First-principles data

| formula | space group | case | functional | remark | cell volume per atom [Å³ per atom] | experimental value |
|---|---|---|---|---|---|---|
| Ir₈Te₅S₇ | P1 | ε_biax = -1.2% in the (001) plane | r²SCAN | - | 18.5 | - |
| Ba₃Sn₅ | Cmcm | ε_biax = +1% in the (001) plane | SG4 | - | 33.9 | unstrained Ba3Sn5 (Cmcm): volume = 34.51 Å³/atom (diffraction) |
| Nb₂VN₃ | R32 | [11̄00] axis strained uniaxially by +1.6% | PET-MAD-S 1.6 (machine-learned potential) | - | 10.3 | - |
| EuMg₂Ge₂ | I4/mmm | - | GGA-PBEsol | - | 21.8 | - |
| Al6MoO12 | R-3 | - | GGA-PBEsol | - | 9.1 | - |
| MgHgGe₂P₄ | I4̄ | [001] axis strained uniaxially by -2.4% | SevenNet-0+D3(BJ) (machine-learned potential) | - | 21.8 | - |
| fcc iron | - | [110] axis strained uniaxially by -0.5% | MACE-MPA-0 (machine-learned potential) | - | 10.3 | unstrained Fe (Fm-3m): volume = 11.89 Å³/atom (diffraction) |
| V2MoO8 | Cmm2 | - | GGA-PBEsol | - | 12.8 | volume = 13.18 Å³/atom (diffraction) |
| Ta₂VWN₄ | P3m1 | ε_biax = -3.6% in the (0001) plane | PET-OMat-S (machine-learned potential) | - | 9.6 | - |
| Ni7Ge2Si2 | P3m1 | - | GGA-PBEsol | - | 11.6 | - |
| C12H12Br4CuN2 | P-1 | +1.6% biaxial strain in the (100) plane | r²SCAN+D3(BJ) | - | 12.2 | unstrained C12H12Br4CuN2 (P-1): volume = 12.62 Å³/atom (120 K, diffraction) |
| hafnium disulfide (HfS₂) | R3̄m | - | rev-vdW-DF2 | - | 22.2 | - |
| C₈H₁₉AlCl₂N₂ | P2₁ | - | HSE06+D3 | - | 9.5 | volume = 9.81 Å³/atom (100 K, diffraction) |
| Fe₅Si | P6̄2m | ε_biax = +0.5% in the (0001) plane | BLYP | doubtful | 12.2 | - |
| Ta3TiC4 | Pm-3m | - | r²SCAN | - | 10.9 | - |
| PdAu3Sn6 | P3m1 | -2.4% biaxial strain in the (0001) plane | SevenNet-0 (machine-learned potential) | - | 24.3 | - |
| ZnBe2S3 | Cc | - | PET-MAD-S 1.6 (machine-learned potential) | - | 16.0 | - |
| In4Al3PAs6 | R3m | - | SevenNet-0 (machine-learned potential) | - | 26.4 | - |
| V₆MnCo | Cmmm | P = 5 GPa | MACE-MPA-0 (machine-learned potential) | - | 12.4 | - |
| GeGa₂S₄ | I4̄m2 | - | PET-OMAD-S (machine-learned potential) | - | 18.5 | - |
| MgPbSe₂ | I4̄2d | - | HSE | - | 32.5 | - |
| 3R-niobium disulfide | - | - | LDA | - | 18.0 | - |
| AlB₄As₃P₂ | Fmm2 | - | GFN1-xTB (tight binding) | doubtful: it relaxed to a cell whose proportions differ from the given one's by over 8% | 18.2 | - |
| HfZrMo₄O₁₆ | Pm | - | r²SCAN | - | 18.0 | - |